Computed values

MACE-MPA-0 (machine-learned potential) gives WMoN2 (Imm2) (+2.4% uniaxial strain along [010]) a cell volume per atom of 10.0 Å³ per atom.
r2SCAN+rVV10 predicts that GeZr4O10 (I4/mmm) (at 16 GPa) has a cell volume per atom of 10.0 Å³ per atom.
LDA predicts that rhombohedral Sb ((0001) plane strained biaxially by -2%) has a cell volume per atom of 29.2 Å³ per atom. In the lab, unstrained Sb (R-3m) shows a volume of 30.21 Å³/atom (299 K, diffraction).
PET-MAD-S 1.6 (machine-learned potential) gives Sc2TiSiO7 (Cm) a cell volume per atom of 12.3 Å³ per atom.
PBE+U gives Cr3SbF12 (Im-3m, cubic) a cell volume per atom of 16.3 Å³ per atom.
GGA-PBE predicts that tetragonal LaOCl has a cell volume per atom of 19.9 Å³ per atom. When it is measured, the volume is 19.46 Å³/atom (diffraction).
PET-OMAD-S+D3(BJ) (machine-learned potential) predicts that SbSI (Pnma) (+1.5% uniaxial strain along [001]) has a cell volume per atom of 26.5 Å³ per atom. When unstrained SbSI (Pnma) is measured, the volume is 29.73 Å³/atom (diffraction).
GGA-PBEsol gives Fe9CoPtPd (Pm) a cell volume per atom of 12.0 Å³ per atom.